Q: What does DFT (PBEsol) give for AlNaSi (P4/nmm) (ε_biax = +2% in the (001) plane, all other strains zero)?
A: The computed band-gap energy is 0.00 eV.
When unstrained AlNaSi (P4/nmm) is measured, the band gap is 0 eV (a metal, no gap).

Q: What does DFT (PBEsol) give for Ni7LaO12 (Im-3) (cell parameters taken from LuNi7O12)?
A: The computed band-gap energy is 0.00 eV.

Q: What does DFT (PBEsol) give for Pd6CuSb2 (P-62m)?
A: The computed band-gap energy is 0.00 eV.

Q: What does HSE06 hybrid DFT give for Ga2F3 (C2/m) (under 16 GPa pressure)?
A: The computed band-gap energy is 2.42 eV.

Q: What does PBE0@PBE give for SnSi7 (P-4m2)?
A: The computed band-gap energy is 1.39 eV.

Task: estimate the rVV10 result for C3H6CrN2O6 (P21/m).
Answer: computed band-gap energy 1.25 eV

Task: estimate the MN15 result for PbMgS2 (I-42d).
Answer: computed band-gap energy 2.86 eV

Task: estimate the GW (G0W0 from r2SCAN) result for Zn3Mg2Se3Te2 (R3m).
Answer: computed band-gap energy 1.83 eV

Task: estimate the DFT-LDA result for PtTaSe4 (P2/m) (under 1 GPa pressure).
Answer: computed band-gap energy 0.00 eV

Q: What does r2SCAN meta-GGA give for In4Cs4As3P (P1)?
A: The computed band-gap energy is 0.75 eV.

Q: What does HSE06+D3(BJ) give for C4H8N12O6 (P21/c)?
A: The computed band-gap energy is 3.15 eV.

Task: estimate the HSE06+D3(BJ) result for C6H4ClNO (P21) (+2% biaxial strain in the (100) plane, other dimensions held).
Answer: computed band-gap energy 2.19 eV

Q: What does HISS give for TlDySe2 (R-3m) (remark: doubtful: the run may have ended in a false, metastable or unconverged electronic or spin state)?
A: The computed band-gap energy is 0.00 eV.

Q: What does DFT (PBEsol) give for PuNa2Cl6 (C2/m)?
A: The computed band-gap energy is 0.39 eV.

Q: What does HSE06 hybrid DFT give for okayamalite (Ca2B2SiO7) (-1% uniaxial strain parallel to [100])?
A: The computed band-gap energy is 7.74 eV.

Q: What does r2SCANh give for PbHg2Te3 (Cmc21)?
A: The computed band-gap energy is 1.69 eV.

Task: estimate the HSE06+D3(BJ) result for Na2PdBr6 (R-3) (on the lattice of Na2PdCl6).
Answer: computed band-gap energy 1.52 eV

Task: estimate the HSE06+D3 result for AlSeCl (Pmmn) (under 1.5 GPa pressure) (remark: doubtful: two programs disagree under rev-vdW-DF2).
Answer: computed band-gap energy 2.02 eV

Task: estimate the PBE0@PBE result for kyanite (Al2SiO5).
Answer: computed band-gap energy 8.48 eV
As measured, Al2SiO5 (P-1) has a band gap of 9.4 eV (kyanite, 300 K, normal-incidence specular reflectance).

Task: estimate the HSE06 hybrid DFT result for NbHfGe2 (P-6m2) (under 5 GPa pressure).
Answer: computed band-gap energy 0.00 eV

Q: What does HSE06 hybrid DFT give for Sr3SnTe4 (Pmm2) (+2% uniaxial strain along [001])?
A: The computed band-gap energy is 1.31 eV.

Q: What does DFT (PBEsol) give for Cd4BeS5 (I-4) (under biaxial strain of +1.5% in the (001) plane)?
A: The computed band-gap energy is 1.44 eV.

Q: What does WC give for Li5PTe (P4/mmm)?
A: The computed band-gap energy is 1.08 eV.

Task: estimate the BEEF-vdW result for Pd4NbTa (Cmmm) (under biaxial strain of +2% in the (001) plane).
Answer: computed band-gap energy 0.00 eV

Task: estimate the HSEsol result for IrNi3Cu2 (P-3m1).
Answer: computed band-gap energy 0.00 eV

Task: estimate the BLYP result for Ta2Ti3N4 (C2/m) (under 4 GPa pressure).
Answer: computed band-gap energy 0.00 eV

Task: estimate the DFT (PBEsol) result for Cu4CaSrO4 (I-4m2) (applied [100]–[001] shear of +4.5%).
Answer: computed band-gap energy 1.46 eV

Q: What does HSE06 hybrid DFT give for NiB2O4 (C2/c) (↑↑ spin arrangement)?
A: The computed band-gap energy is 5.04 eV.

Q: What does HSE06 hybrid DFT give for rhombohedral Bi (R-3m) (under biaxial strain of +2% in the (10-10) plane)?
A: The computed band-gap energy is 0.00 eV.
Experimentally, unstrained Bi (R-3m) has a smallest direct gap of 0.01 eV (semimetal, gap at L point, approximate).

Task: estimate the vdW-DF3-opt1 result for RbCs2AsF6 (Fm-3m).
Answer: computed band-gap energy 4.51 eV

Task: estimate the HSE06 hybrid DFT result for RuTiZrPb3O9 (Amm2) (ε_biax = +2.4% in the (100) plane, all other strains zero).
Answer: computed band-gap energy 0.00 eV

Q: What does N12-SX give for C11H7N (P21) (under 3 GPa pressure)?
A: The computed band-gap energy is 3.20 eV.